Computed values

## Mn15Co4Ga (P4/mmm)
DFT (r2SCAN) results
formation energy: -0.1 eV per atom

## Sr₄AgSn (C2/c)
DFT (r2SCAN) results
formation energy: -0.4 eV per atom

## 2H-CrS₂
r2SCAN+rVV10 results
formation energy: -0.7 eV per atom

## Fr₂PoBr₄Cl₂ (I4/mmm)
r2SCAN+rVV10 results
formation energy: -1.4 eV per atom

## AgNiS₄ (P2/c)
DFT (r2SCAN) results
formation energy: -0.1 eV per atom

## Mg₂AgGa₂ (P4/mbm)
DFT (r2SCAN) results
formation energy: -0.1 eV per atom

## NaSO₂ (P2/c)
DFT (r2SCAN) results
formation energy: -1.5 eV per atom
lab value: formation enthalpy -1232 kJ/mol for Na2S2O4 (298.15 K, evaluated thermochemical data)

## EuAg₄Sb₂ (R3̄m)
DFT (r2SCAN) results
formation energy: -0.4 eV per atom

## Sr₂GdTaO₆ (P2₁/c)
DFT (r2SCAN) results
formation energy: -3.4 eV per atom

## Cs₂K₂BeP₂ (R3̄m)
r2SCAN+rVV10 results
formation energy: -0.5 eV per atom

## Sr₂RhCu₃Ga₄ (P4̄m2)
DFT (r2SCAN) results
formation energy: -0.4 eV per atom

## Cs₂CoTiS₄ (Fddd)
r2SCAN+rVV10 results
formation energy: -1.4 eV per atom